DFT results

| Crystal | Space group | experimental value | Theory | V/N [Å3/atom] |
|---|---|---|---|---|
| theta-Al2O3 | C2/m | volume 9.37 Å³/atom (diffraction) | DFT-PBEsol | 9.4 |
| Al2AsSb | R-3m | - | DFT-r2SCAN | 20.8 |
| Ga₈Pt₆Si | R3̄ | - | DFT-PBEsol | 16.2 |
| Co2PtTe6 | P-31m | - | DFT-PBEsol | 22.5 |